Calculated properties

At the SevenNet-0 (machine-learned potential) level, Os₂Si₂Th (space group I4/mmm) (uniaxially strained by +3% along [001], zero transverse strain) (remark: without LO-TO splitting) shows a highest zone-center phonon frequency of 320 cm⁻¹. At the r2SCAN+D3(BJ)-ATM level, Al5GaP6 (space group P31m) (-0.8% biaxial strain in the (0001) plane) (remark: without LO-TO splitting) shows a highest zone-center phonon frequency of 456 cm⁻¹. According to PET-OMat-S (machine-learned potential), Ni₄PdPt (space group R3̄m) (remark: without LO-TO splitting) has a highest zone-center phonon frequency of 242 cm⁻¹. At the SevenNet-0 (machine-learned potential) level, Ge₃PbSSe₃ (space group R3m) (remark: doubtful: it relaxed to a cell whose proportions differ from the given one's by over 8%; without LO-TO splitting) shows a highest zone-center phonon frequency of 226 cm⁻¹. According to DFT-r2SCAN, zinc-blende AlAs (space group F-43m) (remark: without LO-TO splitting) has a highest zone-center phonon frequency of 359 cm⁻¹. Measurements on it find a highest zone-centre phonon of 363 cm⁻¹ (zinc blende, Raman). According to SevenNet-l3i5 (machine-learned potential), N₃Sc₂Y (space group P3̄m1) (remark: without LO-TO splitting) has a highest zone-center phonon frequency of 632 cm⁻¹. According to DFT-PBEsol, CRu₄Si₃ (space group R3) (remark: without LO-TO splitting) has a highest zone-center phonon frequency of 562 cm⁻¹. According to DFT-PBEsol, AlPt (space group P6̄m2) (remark: without LO-TO splitting) has a highest zone-center phonon frequency of 322 cm⁻¹. At the DFT-PBEsol level, Ag₄Br₃Cl (space group Pm3̄m) (remark: without LO-TO splitting) shows a highest zone-center phonon frequency of 146 cm⁻¹. According to GFN1-xTB (tight binding), a sheet of zirconium(IV) sulfide (ZrS₂) (uniaxially strained by +0.75% along a shortest lattice vector) (remark: without LO-TO splitting) has a highest zone-center phonon frequency of 281 cm⁻¹. At the PET-MAD-S 1.6 (machine-learned potential) level, zinc blende gallium antimonide (remark: without LO-TO splitting) shows a highest zone-center phonon frequency of 221 cm⁻¹. As measured, it has a highest zone-centre phonon of 226 cm⁻¹ (by Raman scattering, on a bulk sample). According to MEAM (force field), Fe₂MnNi₉ (space group P4/mmm) (remark: without LO-TO splitting) has a highest zone-center phonon frequency of 308 cm⁻¹.